Simulation summary

Ni₅Ba₆O₁₅ (R32), (10-10) in-plane biaxial strain of +2%; PBEsol; atomic volume 14 Å³ per atom
MoCs₃O₃H₃ (R3), uniaxial [1-100] strain of -1%; PBEsol; atomic volume 20 Å³ per atom
InScY₆N₈ (P2/m), uniaxial [100] strain of -0.8%; PET-OMat-S (machine-learned potential); atomic volume 14 Å³ per atom
Ga₂GeO (I-42d); PBEsol; atomic volume 17 Å³ per atom
AgY (Cmcm); PBEsol; atomic volume 24 Å³ per atom [expt.: AgY (Pm-3m): volume = 23.70 Å³/atom (diffraction)]
Mn (Pm-3n); r2SCAN; atomic volume 11 Å³ per atom [expt.: Mn (I-43m): volume = 12.21 Å³/atom (298 K, diffraction)]
Mo₂W₃Ta₂ (R-3m), (0001) in-plane biaxial strain of -2%; HSE06; atomic volume 16 Å³ per atom
CuPt₇ (Fm-3m), (001) in-plane biaxial strain of +1%; MEAM (force field); atomic volume 15 Å³ per atom [expt.: unstrained CuPt7 (Fm-3m): volume = 14.77 Å³/atom (diffraction)]